At the r2SCAN level, BaAuGe [Fmm2] shows a V/N of 28.2 Å^3/atom.
At the r2SCAN level, MoRu₂Pd₂Be₃ [P4/mmm] shows a V/N of 11.9 Å^3/atom.
At the r2SCAN+rVV10 level, TaNS [Pmmn] shows a V/N of 17.3 Å^3/atom.
According to HSE06, Li₅AgAs₂ [P3m1] has a V/N of 16.2 Å^3/atom.
According to r2SCAN, SrHg₅ [P6/mmm] has a V/N of 27.6 Å^3/atom.
At the HSE06 level, anhydrous magnesium chloride [Pnma] shows a V/N of 22.8 Å^3/atom. Experimentally, MgCl2 (P-3m1) has a volume of 22.68 Å³/atom (diffraction).
According to r2SCAN+rVV10, K2C6Te [P-3m1] has a V/N of 17.8 Å^3/atom.
According to r2SCAN, Li₂MgIn [Fm3̄m] has a V/N of 18.6 Å^3/atom.
At the r2SCAN level, Mg₃Pd [P6₃/mmc] shows a V/N of 19.4 Å^3/atom. In the lab, Mg3Pd (P63cm) shows a volume of 19.39 Å³/atom (293 K, diffraction).
At the r2SCAN+rVV10 level, pyrite-type MgSe₂ shows a V/N of 22.3 Å^3/atom.
At the PBE level, PdAuAl₄ [P4/mmm] shows a V/N of 18.1 Å^3/atom.
At the r2SCAN level, ordered RhIn₀.₅Al₀.₅ [Fm3̄m] shows a V/N of 14.9 Å^3/atom.